Computed values

Within GFN1-xTB (tight binding), Ge9Si (R3m) is found to have a shear modulus (VRH average) of 34.54 GPa, a Hill-averaged Young's modulus of 88.85 GPa, a c11 of 119.5 GPa, a c12 of 46.62 GPa, a c13 of 41.71 GPa and a c33 of 124.4 GPa.
Within DFT (PBEsol), 4H-SiC (uniaxially strained by +2.4% along [11̄00]) is found to have an avg. transverse strain εT of -0.349 %.
Within PBE+U, CsBaVF7 (Cmcm) is found to have a maximum local spin moment of 1.010 μB.
Within r²SCAN+rVV10, Ba2BiTaO6 (R-3) is found to have an enthalpy of formation of -2.8 eV per atom.
ordered Sr₀.₅Ba₀.₅HfO₃ (P4/mmm) was studied in HSE06@PBE, where its calculated smallest direct gap equals 5.713 eV.
LaPt₂Si (R3̄m) (uniaxially strained by +1% along [112̄0]) was studied in PET-MAD-S 1.6 (machine-learned potential), where its atomic volume equals 20 Å3/atom.
Within DFT-LDA, RbNaO (P4/nmm) is found to have an atomic volume of 21 Å3/atom.
Within MACE-MPA-0 (machine-learned potential), Ga₂AsN (R3m) is found to have an atomic volume of 17 Å3/atom.
SrRuO₃ (Imma) ((001)-plane biaxial strain: -3%) was studied in CHGNet 0.3.0 (machine-learned potential), where its atomic volume equals 12 Å3/atom. Measurements on unstrained SrRuO3 (Pnma) find a volume of 12.08 Å³/atom (diffraction).
Within DFT-LDA, CaSbBr (Fmmm) is found to have an electronic DOS in a window of about ±0.2 eV centered on the Fermi energy of 0.210 states/eV per atom.
Ga₂AlN₃ (I4̄m2) was studied in DFT (PBEsol) (remark: without LO-TO splitting), where its highest-frequency Γ mode without LO–TO splitting equals 733 cm-1.
Within r2SCAN meta-GGA, ordered Ca₀.₅Sr₀.₅TiO₃ (Amm2) ((001)-plane biaxial strain: -1%) is found to have a me* of 0.67 m₀.
Within B3LYP, ordered Hf₀.₅Zr₀.₅SiO₄ (Pm) is found to have a calculated smallest direct gap of 6.981 eV.
Within PBEsol+U, HgSO₄ (F4̄3m) (remark: without LO-TO splitting) is found to have a highest-frequency Γ mode without LO–TO splitting of 1088 cm-1.
Within DFT-LDA, ordered Mg₀.₅Zn₀.₅O (P3m1) ((112̄0)-plane biaxial strain: +3%) is found to have a frequency of the lowest Γ-point optical mode (negative values denote imaginary frequencies) of 117.7 cm-1.
Within DFT (PBE), ZrCoCuAs (I4₁/amd) is found to have an enthalpy of formation of -0.5 eV per atom.